- Ca3La4(101) slab (I4/mmm, tetragonal), film thickness 11.1 Å: r2SCAN meta-GGA near-Fermi-level density of states (DOS, window half-width ≈ 0.2 eV) 1.342 states/eV per atom
- YBiO3 (C2/c, monoclinic), As_Bi defect, 1 out of 8: HSE06 hybrid DFT ΔE_sub -0.45 eV
- Al4B3P3As4 (R3m, rhombohedral), Vac_As^{0} defect (site 3 of 4), 56-site supercell: GGA-PBEsol (remark: doubtful: the moment doesn't fit the electron count, so bands are partly filled on this k-mesh) net spin magnetic moment per cell 0.812 μ_B, largest local magnetic moment (spin contribution) 0.132 μ_B
- Ca4H3F5 (P-43m): DFT-LDA threshold energy for strong absorption (10 per micrometer) 4.913 eV, optical reflectivity at a wavelength of 589 nm 7.311 %, refractive index n (λ = 589 nm) 1.741, 589 nm extinction coefficient 0.000, refractive index n (λ = 193 nm) 1.883, 193 nm extinction coefficient 0.535
- VMo (Fd-3m), neutral V vacancy, 32-atom cell, V-rich: r²SCAN+D3(BJ) formation energy E_f 3.74 eV
- Ga6P2As3Sb (Pmm2, orthorhombic): r²SCAN+SOC (remark: doubtful: it includes the strain energy of another functional's geometry) formation energy per atom -0.42 eV atom⁻¹
- WMo4Rh5 (P4/mmm), Pd substituting for Rh (site 3 of 3), 10% Pd: r²SCAN+D3(BJ)+SOC near-Fermi-level density of states (DOS, window half-width ≈ 0.4 eV) 0.609 states/eV per atom
- Hf2FePtSb2(110) slab (I-42d, tetragonal), film thickness 4.4 Å: vdW-DF-cx electron affinity χ 3.72 eV
- TiPdAu (I4mm, tetragonal): PET-OMAD-S (machine-learned potential) (remark: without LO-TO splitting) highest phonon wavenumber at q = 0 (without LO–TO splitting) 216 cm^-1
- Sc4Au3Sn(10-10) slab (R-3m, rhombohedral), film thickness 4.2 Å: r2SCAN meta-GGA WF 3.57 eV
- ScInGa2N4 (C2/m, monoclinic), Cd_Ga defect, 1 out of 8: r²SCAN+rVV10 ΔE_sub 2.76 eV
- hcp titanium: DFT-LDA (remark: doubtful: the average over energy may be far from the value at the Fermi level itself, and can even change the other way) near-Fermi-level density of states (DOS, window half-width ≈ 0.4 eV) 1.304 states/eV per atom
- tetragonal O$_8$SiSn$_6$ (I-4m2), Re at the Sn position, 1 out of 12: GGA-PBEsol net spin magnetic moment per cell 0.998 μ_B, largest local magnetic moment (spin contribution) 0.794 μ_B
- AgSnBi (F-43m, cubic): r2SCAN meta-GGA near-Fermi-level density of states (DOS, window half-width ≈ 0.4 eV) 0.364 states/eV per atom
- Sn2Ge2AsO7 (Cm, monoclinic), intermediate pair configuration: SevenNet-l3i5 (machine-learned potential) E(pair) − E(isolated defects) -2.514 eV
- scheelite-type scandium vanadate (I41/a, tetragonal): r²SCAN+rVV10 calculated max. energy gap near E_F 2.767 eV, calculated ε(lowest unoccupied) − ε(highest occupied) 2.767 eV; vs expt.: ScVO4 (I41/amd): optical gap = 3.49 eV (77 K, lowest band of the luminescence excitation spectrum)
- IrCoCu2Al6 (P3m1, trigonal): r2SCAN meta-GGA near-Fermi-level density of states (DOS, window half-width ≈ 0.4 eV) 0.263 states/eV per atom
- Mg9In2Sn (P4/mmm, tetragonal): r²SCAN+D3(BJ) near-Fermi-level density of states (DOS, window half-width ≈ 0.4 eV) 0.371 states/eV per atom
- Pd4AuCu(101) slab (P4/mmm, tetragonal), film thickness 10.7 Å: HSEsol (remark: doubtful: it includes the strain energy of another functional's geometry) specific surface energy 1.70 J/m2
- ZrTa2Pt2Se10 (P-3m1, trigonal): r²SCAN+D3(BJ) lattice constant a 3.636 Å, lattice parameter c 29.75 Å
- HgGaTeI (P3m1, trigonal), sheet, 3L: mBEEF directional harmonic mean hole mass ⟨1/m_h*⟩⁻¹ 3.626 m_0
- Cd3ZnSTe3 (Amm2, orthorhombic), Te_S^{0} defect, 32-site supercell: HSE06 hybrid DFT calculated max. energy gap near E_F 1.042 eV, calculated ε(lowest unoccupied) − ε(highest occupied) 1.042 eV
- Mg3Zn2Sn (P4/mmm): HSE06 hybrid DFT (remark: doubtful) near-Fermi-level density of states (DOS, window half-width ≈ 0.4 eV) 0.276 states/eV per atom
- K2Ni3S4(010) slab (Fddd, orthorhombic), film thickness 9.9 Å: r2SCAN meta-GGA WF 4.15 eV
- RuPtNi3Al5 (P4mm, tetragonal), Zn_Al defect (site 2 of 5), 1 out of 20: TM near-Fermi-level density of states (DOS, window half-width ≈ 0.4 eV) 0.424 states/eV per atom
- Ag2GaBS4 (I-4), (100) surface, 8.2 Å film: GGA-PBEsol E_vac − E_VBM 5.66 eV
- ThCrS3(100) slab (Pnma, orthorhombic), film thickness 3.5 Å: GGA-PBEsol (remark: not the ground state) magnetization M 0.80 μB per atom
- Na3BiO4(110) slab (P2/c, monoclinic), film thickness 8.5 Å: r²SCAN+D3(BJ) (remark: doubtful: the cell's symmetry or starting geometry may have kept it from a lower structure) E_vac − E_VBM 4.36 eV
- ZrRuRh2 (P4/mmm, tetragonal): mBEEF calculated VBM–CBM gap 0.00 eV
- Ba2AuN2 (C2/c, monoclinic): PET-OMat-S (machine-learned potential) formation energy per atom -0.61 eV atom⁻¹
- Ti3Sn (I4/mmm, tetragonal): HSE06 hybrid DFT near-Fermi-level density of states (DOS, window half-width ≈ 0.2 eV) 0.767 states/eV per atom, avg. Fermi velocity v_F 3.020 10⁵ m/s
- Ti4C3Bi(11-20) slab (R-3m, rhombohedral), film thickness 6.3 Å: HSE06 hybrid DFT calculated VBM–CBM gap 0.00 eV